Within r2SCAN meta-GGA, hexagonal Au1 Ba4 Rh2 Zn1 (P6̄m2) is found to have a unit cell dimension a of 4.546 Å, a unit-cell edge length c of 17.11 Å, a D_calc of 5.517 g cm⁻³ and a mean nearest-neighbour (NN) spacing of 2.981 Å.
tetragonal Ce1 F1 S1 (P4/nmm) (under biaxial strain of -0.75% in the (001) plane) was studied in DFT (PBEsol), where its unit cell dimension a equals 3.852 Å, its unit-cell edge length c equals 6.943 Å, its D_calc equals 6.164 g cm⁻³, its mean nearest-neighbour (NN) spacing equals 2.631 Å, its minimum first-shell coordination distance d_min of S equals 2.845 Å and its largest S–ligand distance in the first coordination shell equals 3.400 Å. Experiment gives unstrained Ce1 F1 S1 (PbFCl type, P4/nmm) a = 3.99 Å (X-ray powder diffraction). Experiment gives unstrained Ce1 F1 S1 (tetragonal PbFCl type, P4/nmm) a density of 5.678 g/cm³ (X-ray density).
Within r2SCAN meta-GGA, orthorhombic Ge1 Ir1 (Pnma) is found to have a unit cell dimension a of 5.566 Å, a b-axis length of 3.580 Å, a unit-cell edge length c of 6.280 Å, a D_calc of 14.06 g cm⁻³, a mean nearest-neighbour (NN) spacing of 2.479 Å and a minimum Ir–neighbor distance d_min of 2.479 Å. Experimentally, it has a = 5.611, b = 3.49, c = 6.281 Å (diffraction, on the paper's own axes).
Within r2SCAN meta-GGA, orthorhombic Cu2 Se2 Sn1 Te1 (Imm2) is found to have a unit cell dimension a of 4.164 Å, a b-axis length of 12.31 Å, a unit-cell edge length c of 5.842 Å, a D_calc of 5.892 g cm⁻³ and a mean nearest-neighbour (NN) spacing of 2.470 Å.
monoclinic Fe2 Mn2 Ni3 Pt1 (C2/m) was studied in DFT (PBEsol), where its unit cell dimension a equals 8.821 Å, its b-axis length equals 5.072 Å, its unit-cell edge length c equals 5.068 Å, its D_calc equals 10.59 g cm⁻³, its mean nearest-neighbour (NN) spacing equals 2.534 Å and its angle β between the conventional lattice vectors a and c equals 124.9 degrees.
Within DFT (PBEsol), monoclinic Co6 Ru1 (C2/m) is found to have a unit cell dimension a of 7.863 Å, a b-axis length of 3.502 Å, a unit-cell edge length c of 5.553 Å, a D_calc of 9.974 g cm⁻³, a mean nearest-neighbour (NN) spacing of 2.439 Å and an angle β between the conventional lattice vectors a and c of 98.05 degrees.
Within DFT (PBEsol), HgBi2 (P-3m1) is found to have a unit cell dimension a of 4.499 Å, a unit-cell edge length c of 5.301 Å, a D_calc of 11.05 g cm⁻³ and a mean nearest-neighbour (NN) spacing of 3.134 Å.
PuSb (P4/mmm) was studied in DFT (PBEsol), where its unit cell dimension a equals 3.452 Å, its unit-cell edge length c equals 4.191 Å, its D_calc equals 12.17 g cm⁻³ and its mean nearest-neighbour (NN) spacing equals 3.217 Å. Experimentally, PuSb (fcc, Fm-3m) has a density of 9.86 g/cm³.